Simulation summary

Compound & Symmetry & System & Method & Result & expt. \\
\hline
ordered Hf0.5Ti0.5O2 & C2/m, #12 & biaxially strained by +1.6% in the (001) plane & DFT (PBEsol) & length of lattice vector a 10.92 angstrom; cell length b 3.940 angstrom; unit-cell edge length c 7.678 angstrom; calculated density 6.299 g/cm3; average nearest-neighbor distance 1.965 angstrom; smallest first-neighbour distance of titanium 1.922 angstrom & unstrained Hf0.5Ti0.5O2 (Pbcn): density 7.21 g/cm³ \\
Ba2TiSnO6 & Pmm2, #25 & biaxially strained by -2% in the (001) plane & DFT (PBE) & length of lattice vector a 4.019 angstrom; cell length b 7.984 angstrom; unit-cell edge length c 4.259 angstrom; calculated density 6.528 g/cm3; average nearest-neighbor distance 2.129 angstrom; smallest first-neighbour distance of barium 2.807 angstrom & - \\
SiCO4 & Cmmm, #65 & at a pressure of 2 GPa & PBE+D3(BJ) & length of lattice vector a 5.999 angstrom; cell length b 6.257 angstrom; unit-cell edge length c 2.413 angstrom; calculated density 3.817 g/cm3; average nearest-neighbor distance 1.624 angstrom; smallest first-neighbour distance of oxygen 1.578 angstrom & - \\
ordered Sb2Se2.5S0.5 & - & 2D slab, uniaxially strained in-plane by +1.6%, normal to a shortest lattice vector & DFT (PBEsol) & length of lattice vector a 3.905 angstrom; cell length b 14.33 angstrom; average nearest-neighbor distance 2.608 angstrom; distance between the outermost atomic planes 6.761 angstrom; smallest first-neighbour distance of selenium 2.617 angstrom; longest Se bond length in the first coordination shell 3.165 angstrom & - \\
InGa2As3 & I-4m2, #119 & biaxially strained by -1.6% in the (001) plane & DFT (PBEsol) & length of lattice vector a 4.033 angstrom; unit-cell edge length c 17.74 angstrom; calculated density 5.513 g/cm3; average nearest-neighbor distance 2.476 angstrom; smallest first-neighbour distance of arsenic 2.451 angstrom; longest As bond length in the first coordination shell 2.596 angstrom & - \\
MgGa2PbO6 & R-3, #148 & at a pressure of 3 GPa & DFT (r2SCAN) & length of lattice vector a 5.250 angstrom; unit-cell edge length c 14.46 angstrom; calculated density 6.742 g/cm3; average nearest-neighbor distance 1.962 angstrom; ⟨dNN⟩ (Mg site, 6-fold coordination) 2.078 angstrom & - \\
WMoSe4 & - & sheet & DFT (PBEsol) & length of lattice vector a 3.269 angstrom; cell length b 5.663 angstrom; average nearest-neighbor distance 2.518 angstrom; distance between the outermost atomic planes 3.337 angstrom & - \\
Ba2ZrSnO6 & Fm-3m & at 6 GPa & DFT (PBEsol) & length of lattice vector a 8.201 angstrom; calculated density 6.991 g/cm3; average nearest-neighbor distance 2.216 angstrom; ⟨dNN⟩ (Zr site, 6-fold coordination) 2.057 angstrom & - \\
TiPdSi2 & Pmc2_1, #26 & biaxially strained by -1% in the (010) plane & DFT (PBE) & length of lattice vector a 3.711 angstrom; cell length b 10.38 angstrom; unit-cell edge length c 6.160 angstrom; calculated density 5.893 g/cm3; average nearest-neighbor distance 2.480 angstrom; smallest first-neighbour distance of silicon 2.408 angstrom & - \\
NbWS3Se & P3m1, #156 & biaxially strained by +2% in the (0001) plane & PBE+D3(BJ) & length of lattice vector a 3.315 angstrom; unit-cell edge length c 12.12 angstrom; calculated density 6.505 g/cm3; average nearest-neighbor distance 2.470 angstrom; smallest first-neighbour distance of sulfur 2.444 angstrom; longest S bond length in the first coordination shell 2.450 angstrom & - \\
ordered Cd0.25Zn0.75S0.5Te0.5 & Cmm2, #35 & P2-type ordering & DFT (PBEsol) & length of lattice vector a 8.307 angstrom; cell length b 8.219 angstrom; unit-cell edge length c 5.799 angstrom; calculated density 5.266 g/cm3; average nearest-neighbor distance 2.453 angstrom & - \\
SnSi3C2Ge2 & P3m1 & +2% biaxial strain in the (0001) plane & DFT (LDA) & length of lattice vector a 3.638 angstrom; unit-cell edge length c 23.77 angstrom; calculated density 4.537 g/cm3; average nearest-neighbor distance 2.078 angstrom; smallest first-neighbour distance of germanium 2.297 angstrom; longest Ge bond length in the first coordination shell 2.385 angstrom & - \\
SnPbSeTe & P4/mmm & - & DFT (r2SCAN) & length of lattice vector a 4.466 angstrom; unit-cell edge length c 6.278 angstrom; calculated density 7.063 g/cm3; average nearest-neighbor distance 3.139 angstrom; smallest first-neighbour distance of tellurium 3.139 angstrom; longest Te bond length in the first coordination shell 3.158 angstrom & - \\
K2Co3ZrF12 & R-3m, #166 & - & PBE+U & length of lattice vector a 7.406 angstrom; unit-cell edge length c 19.64 angstrom & - \\
orthorhombic LaScO3 & Pnma, #62 & uniaxially strained by +1.5% along [100] & DFT (PBEsol) & length of lattice vector a 5.850 angstrom; cell length b 8.009 angstrom; unit-cell edge length c 5.611 angstrom; calculated density 5.857 g/cm3; average nearest-neighbor distance 2.147 angstrom; smallest first-neighbour distance of oxygen 2.091 angstrom & LaScO3 (Pnma): a = 5.794, b = 8.095, c = 5.678 Å (295 K, on the paper's own axes); unstrained LaScO3 (perovskite, Pnma): density 5.786 g/cm³ (from unit-cell volume) \\
Re3B & Cmcm & at 6 GPa & DFT (PBE) & length of lattice vector a 2.888 angstrom; cell length b 9.352 angstrom; unit-cell edge length c 7.302 angstrom; calculated density 19.18 g/cm3; average nearest-neighbor distance 2.223 angstrom; smallest first-neighbour distance of rhenium 2.208 angstrom & Re3B (Cmcm): a = 2.89, b = 9.313, c = 7.258 Å (diffraction, on the paper's own axes); Re3B (Cmcm) at ambient pressure: density 19.66 g/cm³ (X-ray density) \\
Pb4Fe6O13 & Fmm2 & - & PBE+U & length of lattice vector a 13.31 angstrom; cell length b 13.59 angstrom; unit-cell edge length c 9.501 angstrom & - \\
Ti4CN3 & R-3m, #166 & biaxially strained by -3% in the (0001) plane & DFT (PBE) & length of lattice vector a 2.927 angstrom; unit-cell edge length c 30.14 angstrom; calculated density 5.468 g/cm3; average nearest-neighbor distance 2.097 angstrom; smallest first-neighbour distance of nitrogen 2.094 angstrom; longest N bond length in the first coordination shell 2.130 angstrom & - \\
ordered Na0.5Li0.5S & P6_3/mmc, #194 & biaxially strained by -3% in the (0001) plane & DFT (PBEsol) & length of lattice vector a 4.009 angstrom; unit-cell edge length c 10.49 angstrom; calculated density 2.139 g/cm3; average nearest-neighbor distance 2.396 angstrom; smallest first-neighbour distance of lithium 2.546 angstrom; longest Li bond length in the first coordination shell 2.546 angstrom & - \\
MnIr6Zn5C3 & Pmma & - & DFT (PBE) & length of lattice vector a 11.31 angstrom; cell length b 2.795 angstrom; unit-cell edge length c 11.96 angstrom & - \\
MnCo & Pm-3m, #221 & biaxially strained by -3% in the (111) plane & DFT (PBEsol) & length of lattice vector a 2.775 angstrom; calculated density 8.868 g/cm3; average nearest-neighbor distance 2.374 angstrom; smallest first-neighbour distance of manganese 2.374 angstrom; longest Mn bond length in the first coordination shell 2.487 angstrom; εzz (z normal to the (111) plane) 2.247 % & - \\
ZnSiN2 & P3m1 & - & DFT (PBE) & length of lattice vector a 3.072 angstrom; unit-cell edge length c 5.268 angstrom; calculated density 4.686 g/cm3; average nearest-neighbor distance 1.791 angstrom & - \\
TaNb3O8 & Cmmm & +1% uniaxial strain along [001] & DFT (PBEsol) & length of lattice vector a 6.935 angstrom; cell length b 6.945 angstrom; unit-cell edge length c 5.831 angstrom; calculated density 6.950 g/cm3; average nearest-neighbor distance 2.012 angstrom; smallest first-neighbour distance of niobium 2.003 angstrom & - \\
tolbachite (CuCl2) & C2/m & - & rev-vdW-DF2 & length of lattice vector a 6.840 angstrom; cell length b 3.316 angstrom; unit-cell edge length c 6.532 angstrom; calculated density 3.472 g/cm3; average nearest-neighbor distance 2.286 angstrom; angle β between the conventional lattice vectors a and c 119.8 degrees & a = 6.799, b = 3.294, c = 6.772 Å (monoclinic layered, 2.55 K, neutron powder diffraction, on the paper's own axes), density 3.386 g/cm³ (anhydrous) \\
RuCoNi2Si8 & Cmmm & +0.75% biaxial strain in the (001) plane & DFT (PBE) & length of lattice vector a 7.830 angstrom; cell length b 11.05 angstrom; unit-cell edge length c 3.812 angstrom; calculated density 5.055 g/cm3; average nearest-neighbor distance 2.349 angstrom; smallest first-neighbour distance of silicon 2.336 angstrom & - \\
stannite Cu2MnSnS4 & I-42m, #121 & biaxially strained by -0.75% in the (001) plane & DFT (PBEsol) & length of lattice vector a 5.375 angstrom; unit-cell edge length c 10.79 angstrom; calculated density 4.572 g/cm3; average nearest-neighbor distance 2.300 angstrom; smallest first-neighbour distance of tin 2.456 angstrom; longest Sn bond length in the first coordination shell 2.456 angstrom & unstrained Cu2MnSnS4 (tetragonal, I-42m): density 4.343 g/cm³ (X-ray density); unstrained Cu2MnSnS4 (I-42m): a = 5.514, c = 10.789 Å (single crystal, 15.2 K, single-crystal neutron diffraction) \\
KSn4P3O12 & R3c, #161 & biaxially strained by -2.4% in the (0001) plane & DFT (PBE) & length of lattice vector a 9.852 angstrom; unit-cell edge length c 25.47 angstrom; calculated density 3.717 g/cm3; average nearest-neighbor distance 1.735 angstrom; smallest first-neighbour distance of oxygen 1.550 angstrom; longest O bond length in the first coordination shell 1.560 angstrom & unstrained KSn4P3O12 (R3c): a = 9.712, c = 24.363 Å (X-ray diffraction), density 3.999 g/cm³ (X-ray density, X-ray diffraction) \\
TaTiN2 & P4/mmm & +0.8% biaxial strain in the (001) plane & DFT (LDA) & length of lattice vector a 3.052 angstrom; unit-cell edge length c 4.258 angstrom; calculated density 10.75 g/cm3; average nearest-neighbor distance 2.129 angstrom; smallest first-neighbour distance of nitrogen 2.129 angstrom; longest N bond length in the first coordination shell 2.158 angstrom & - \\
Y2HfGeO7 & Cm, #8 & uniaxially strained by +0.8% along [010] & DFT (PBEsol) & length of lattice vector a 6.844 angstrom; cell length b 9.333 angstrom; unit-cell edge length c 5.259 angstrom; calculated density 5.458 g/cm3; average nearest-neighbor distance 1.908 angstrom; smallest first-neighbour distance of germanium 1.748 angstrom & - \\
BiSb3SeTe5 & Cm, #8 & - & PBE+D3(BJ) & length of lattice vector a 19.98 angstrom; cell length b 4.256 angstrom; unit-cell edge length c 7.371 angstrom; calculated density 6.894 g/cm3; average nearest-neighbor distance 3.011 angstrom; angle β between the conventional lattice vectors a and c 97.13 degrees & - \\
Sn2S2SeTe & P3m1 & - & PBE+D3(BJ) & length of lattice vector a 3.805 angstrom; unit-cell edge length c 11.96 angstrom; calculated density 5.629 g/cm3; average nearest-neighbor distance 2.695 angstrom & - \\
ScZr2TaO8 & I-4, #82 & - & DFT (PBE) & length of lattice vector a 5.091 angstrom; unit-cell edge length c 10.52 angstrom; calculated density 6.536 g/cm3; average nearest-neighbor distance 2.018 angstrom & - \\